Simulation summary

compound & space group & experiment & theory & result \\
\hline
double perovskite Ca$_{2}$AlTaO$_{6}$ & - & - & MPB, on r2SCAN with the gap of HSE06 & shortest wavelength with anomalous dispersion in a waveguide 587 nm \\
(001) Hg$_{6}$Tl surface & P4/mmm, no. 123 & - & r2SCAN & surface formation energy 0.25 J m⁻² \\
Ca$_{2}$ZrO$_{4}$ & P4$_{1}$22, no. 91 & - & HSE06 & theoretical minimum direct band gap 5.81 eV \\
(20$\bar{2}$1) HfRuGe surface & P$\bar{6}$2m, no. 189 & - & r2SCAN & surface formation energy 2.01 J m⁻² \\
BaCu$_{2}$Ge & Pmmn, no. 59 & - & phonons alone in r2SCAN, at 300 K & electronic mean free path ℓ at T = 300 K from r²SCAN, with any spin–orbit coupling correction included 11.3 nm; ρ$_{ph}$(300 K) from r2SCAN with any SOC correction 33.84 μΩ-cm \\
NiSeO$_{4}$ & Cmcm, no. 63 & - & Boltzmann equation in r2SCAN+U & relative contribution of phonon coherences to the lattice thermal conductivity at 300 K (BTE, r2SCAN+U) 2.25 %; average phonon linewidth-to-frequency ratio at 300 K from the Boltzmann transport equation with r2SCAN+U 1.64 % \\
Ba$_{2}$CdTeO$_{6}$ & R$\bar{3}$, no. 148 & - & Meep, on r2SCAN with the gap of HSE06 & wire-grid polarization extinction ratio (PER) at 193 nm 6.8 dB; transmittance of the wire-grid polarizer at 193 nm 65 % \\
LaCoGe$_{3}$ & I4mm, no. 107 & volume = 18.67 Å³/atom (diffraction) & r2SCAN & cell volume per atom 18.7 Å3/atom \\
(11$\bar{2}$0) Sr$_{6}$CdHf(BO$_{3}$)$_{6}$ surface & R$\bar{3}$, no. 148 & - & r2SCAN & ionization potential (IP) 4.01 eV \\
chalcopyrite MgSiAs$_{2}$ & - & - & r2SCAN with independent particles and HSE06's gap & polarization anisotropy of the absorption onset 0.25 eV; ε$_{∞}$ (IPA) 8.58; maximum theoretical power conversion efficiency (PCE) of a solar absorber layer 500 nm thick 6.7 %; optical absorption coefficient α at 589 nm 0.01 per μm \\
Cu$_{10}$In$_{7}$ & C2/m, no. 12 & - & r2SCAN & cell volume per atom 16.1 Å3/atom \\
D019 MoIr$_{3}$ & - & - & G0W0 from r2SCAN & hot-electron lifetime at 2 eV (G0W0) 6.3 fs; inelastic mean free path (IMFP) of 2 eV electrons from G₀W₀ 2.6 nm; inelastic mean free path (IMFP) of 5 eV electrons from G₀W₀ 1.5 nm; hot-hole lifetime at 2 eV (G0W0) 11.6 fs; inelastic mean free path (IMFP) of 2 eV holes from G₀W₀ 4.6 nm \\